Simulation summary

- HfTiN (hafnium titanium nitride) [P4̄2₁m, no. 113], 2 + 2 superlattice: GGA-PBE V/N 14 Å3/atom
- ordered Zn₀.₂₅Cd₀.₂₅Hg₀.₅S [P3m1, no. 156], 2 + 2 superlattice: GGA-PBEsol V/N 24 Å3/atom
- MnNi3Zn4 [P4/mmm]: GGA-PBEsol V/N 12 Å3/atom
- ordered In₀.₅Al₀.₅As [P3m1, no. 156]: r²SCAN V/N 26 Å3/atom
- PdNiCo₂GeSi₃ [Pm, no. 6], 2 + 2 superlattice: LDA V/N 12 Å3/atom
- WN (tungsten nitride) [P6₃/mmc, no. 194]: PET-OMat-S (machine-learned potential) V/N 10 Å3/atom [expt.: WN (P-6m2): volume = 10.23 Å³/atom (diffraction)]
- ordered Hf₀.₅Zr₀.₅VRe [Imm2, no. 44], 1 + 1 superlattice: PET-OMAD-S (machine-learned potential) V/N 16 Å3/atom
- In2AlGaSb2As2 [Pc], 2 + 2 superlattice: GGA-PBEsol V/N 29 Å3/atom
- Cs₄PdPtC₄ (cesium palladium platinum carbide) [P3̄m1, no. 164], 1 + 1 superlattice: PET-MAD-S 1.6 (machine-learned potential) V/N 29 Å3/atom
- MnP-type PdGe [Pnma]: GGA-PBE V/N 17 Å3/atom [expt.: volume = 15.75 Å³/atom (diffraction)]
- PtAu [Cmmm], 1 + 1 superlattice: MACE-MPA-0 (machine-learned potential) V/N 17 Å3/atom
- NiAs-type CrTe: GGA-PBEsol V/N 21 Å3/atom [expt.: volume = 21.31 Å³/atom (diffraction)]
- ordered Hf₀.₅Ti₀.₅ [P6̄m2, no. 187], 3 + 3 superlattice: SCAN V/N 19 Å3/atom
- ordered In₀.₅Ga₀.₅As₀.₅P₀.₅ [P4̄m2, no. 115], 4 + 4 superlattice: GFN1-xTB (tight binding) V/N 25 Å3/atom
- AgCuIn2Se2S2 [C2], 1 + 1 superlattice: GGA-PBE V/N 25 Å3/atom
- MgLaScO₄ (magnesium lanthanum scandium oxide) [P4/nmm, no. 129], 2 + 2 superlattice: r²SCAN V/N 12 Å3/atom
- ordered Hf₀.₅Zr₀.₅Ta₀.₅Nb₀.₅Se₄ [P2/m, no. 10], 1 + 1 superlattice: r²SCAN+D3(BJ) V/N 23 Å3/atom
- ordered Cd₀.₅Zn₀.₅Se₀.₅S₀.₅ [R3m, no. 160]: LDA V/N 23 Å3/atom
- ordered Hf₀.₅Zr₀.₅S₂ [P3̄m1, no. 164], 3 + 3 superlattice: PBE+D3(BJ) V/N 22 Å3/atom
- Fe2CoNiB4 [Pmc21], 2 + 2 superlattice: GGA-PBEsol V/N 8 Å3/atom
- MgCdHg2Te4 [Pc], 2 + 2 superlattice: GGA-PBE V/N 36 Å3/atom
- Zr4CN3 [C2/m]: optB86b-vdW V/N 12 Å3/atom
- Cr₂VNbTi₂N₆ [P3m1, no. 156], 1 + 1 superlattice: PET-OMat-S (machine-learned potential) V/N 9 Å3/atom
- ordered HfSn₀.₅Si₀.₅O₄ [I4̄m2, no. 119]: GGA-PBE V/N 12 Å3/atom
- ordered TiTa₀.₅Nb₀.₅SiGe [Pmm2, no. 25], 2 + 2 superlattice: GGA-PBE V/N 16 Å3/atom
- ordered Sr₀.₅Ca₀.₅ [Pmmm, no. 47], 3 + 3 superlattice: revPBE+D3(BJ) V/N 46 Å3/atom
- MnCo3 [Pm-3m]: RPBE (remark: doubtful) V/N 11 Å3/atom
- HfZr2MoC2N2 [Pm], 2 + 2 superlattice: MACE-MPA-0 (machine-learned potential) V/N 12 Å3/atom
- Ag₄TiS₄ (silver titanium sulfide) [I4̄2m, no. 121]: GGA-PBEsol V/N 21 Å3/atom
- hexagonal Y₂O₃ [P3̄m1, no. 164]: MACE-MPA-0 (machine-learned potential) V/N 14 Å3/atom [expt.: Y2O3 (Ia-3): volume = 14.87 Å³/atom (diffraction)]
- TaVNbCN2 [Amm2], 2 + 2 superlattice: GGA-PBEsol V/N 11 Å3/atom
- Li2InSb [P4/mmm]: PET-OMAD-S (machine-learned potential) V/N 20 Å3/atom